Calculations on NaCu2PSe4 [I-42m] with vdW-DF-cx yield a formation energy per atom of -0.25 eV/atom.
Calculations on rhombohedral Al$_2$Ga$_2$BP$_5$ [#160] with PET-OMAD-S (machine-learned potential) yield a formation energy per atom of -0.32 eV/atom.
Calculations on ScRh2Si2 [I4/mmm] with r²SCAN yield a density of states within about 0.2 eV of the Fermi energy of 0.400 states/eV per atom, a direction-averaged Drude plasma frequency of 4.382 eV, an in-plane Drude plasma frequency of 3.766 eV, a ħω_p,c of 5.408 eV, an orientationally averaged ρλ figure of merit of 14.94 10⁻¹⁶ Ω m² and a resistivity–mean free path product in the basal plane of 18.79 10⁻¹⁶ Ω m².
Calculations on rhombohedral SnCd$_3$S$_3$Se [#160] (on the lattice of Pb3SnS3Se) with GGA-PBEsol yield a calculated E$_g$ of 0.36 eV.
With r²SCAN, we obtain for monoclinic Au$_5$Pt [#12] (at 4 GPa) a density of states within about 0.2 eV of the Fermi energy of 0.319 states/eV per atom.
Calculations on tetragonal CdMg$_2$N$_2$ [#139] with PET-OMat-S (machine-learned potential) yield a single-crystal elastic constant C44 of 11.02 GPa and a ν (Hill average) of 0.332.
With HSE, we obtain for triclinic LuCs$_3$BrCl$_5$ [#1] a calculated E$_g$ of 5.90 eV.
With HSE12s, we obtain for orthorhombic Ni$_3$PdSi$_4$ [#38] a density of states within about 0.2 eV of the Fermi energy of 0.196 states/eV per atom.
With HSE, we obtain for rhombohedral SnMgSe$_2$ [#166] a calculated direct band gap of 0.896 eV.
With HISS, we obtain for tetragonal Al$_2$Rh$_3$Fe [#123] (+1.5% uniaxial strain along [100]) a density of states within about 0.2 eV of the Fermi energy of 0.169 states/eV per atom, a degree of spin polarisation around E$_F$ of -29.25 %, a highest spin magnetic moment among all atomic sites of 3.601 μB, a ΔE vs. the undeformed cell of -5.058 meV per atom and a σ (uniaxial, tension positive) of 5.191 GPa.
With rev-vdW-DF2, we obtain for 2H-tungsten diselenide [#194] (-3% uniaxial strain along [0001]) a ΔE vs. the undeformed cell of 3.612 meV per atom and a σ (uniaxial, tension positive) of -1.931 GPa.
Calculations on rhombohedral Sc$_2$SbTe [#160] with r²SCAN yield a theoretical density of 5.465 g/cm3, a mean NN distance of 2.911 angstrom, an a of 4.087 angstrom, a cell length c of 21.38 angstrom and a minimum pair distance r$_{min}$ around Sc sites of 2.861 angstrom.
With PET-OMat-S (machine-learned potential), we obtain for trigonal BiPbAu [#156] a formation energy per atom of -0.03 eV/atom.
Calculations on cubic Rb$_2$SCl$_6$ [#225] with r²SCAN+SOC yield an electron effective mass of 0.57 m₀.
With r²SCAN+rVV10, we obtain for tetragonal CuZrSiP [#129] a formation energy per atom of -0.81 eV/atom.
Calculations on TaCu2Zn3 [P4/mmm] with M06-SX yield a density of states within about 0.2 eV of the Fermi energy of 0.230 states/eV per atom.
With r²SCAN, we obtain for monoclinic AlSc$_3$N$_4$ [#12] a shortest bond length from N to its first coordination sphere of 2.128 angstrom and a largest N–ligand distance in the first coordination shell of 2.273 angstrom.
With PET-MAD-S 1.6 (machine-learned potential), we obtain for tetragonal Tl$_2$HgF$_2$ [#139] a volume of 25.1 Å³ per atom.
Calculations on NaGaSn [P63/mmc] with GGA-PBEsol yield a min. optical phonon freq. at Γ (imag. as negative) of -70.94 1/cm.
With r²SCAN, we obtain for rhombohedral Ge$_3$Si$_7$ [#160] (+1.5% biaxial strain in the (0001) plane) a min. optical phonon freq. at Γ (imag. as negative) of 66.13 1/cm.
Calculations on orthorhombic GeSi$_5$ [#44] with GFN1-xTB (tight binding) yield a volume of 22.4 Å³ per atom.
Calculations on orthorhombic tin(II) sulfide [#62] (+2.4% uniaxial strain along [001]) with MS0 yield a calculated direct band gap of 1.277 eV. Measurements on unstrained SnS (orthorhombic layered, Pnma) find a smallest direct gap of 1.33 eV (single crystal, 300 K, spectroscopic ellipsometry).
With r²SCAN, we obtain for monoclinic sodium antimonite [#15] a harmonic mean of the directional hole effective masses of 0.942 m₀.
Calculations on rocksaline MoMgN$_2$ with GGA-PBEsol yield a calculated E$_g$ of 0.73 eV.